Calculated properties

Formula & Space group & experimental value & Method & Cell volume per atom [A^3/atom] \\
\hline
Ta2Mo3Si & P63/mmc & - & r²SCAN+rVV10 & 16.1 \\
HfAuGa & P-6m2 & - & DFT (r2SCAN) & 18.1 \\
monoclinic InAl$_2$P$_3$ & No. 9 & - & DFT (r2SCAN) & 22.0 \\
Ta2WRe & Fm-3m & - & DFT (r2SCAN) & 16.5 \\
hexagonal lanthanum chloride & - & - & DFT (r2SCAN) & 27.0 \\
orthorhombic Ba$_2$PdO$_3$ & No. 71 & volume 17.39 Å³/atom (diffraction) & r²SCAN+rVV10 & 17.3 \\
tetragonal MgNb$_5$B$_2$ & No. 140 & - & DFT (r2SCAN) & 15.1 \\
orthorhombic CuPSe & No. 62 & - & r²SCAN+rVV10 & 19.1 \\
triclinic CaSnGeO$_5$ & No. 2 & - & DFT (r2SCAN) & 12.8 \\
trigonal ordered Rb$_{1.5}$Na$_{0.5}$RuO$_4$ & No. 164 & - & DFT (r2SCAN) & 17.9 \\
monoclinic Cu$_4$GeS$_4$ & No. 14 & - & hybrid DFT (HSE06) & 18.1 \\
orthorhombic Ru$_{63}$Pt & No. 42 & - & DFT (r2SCAN) & 13.5 \\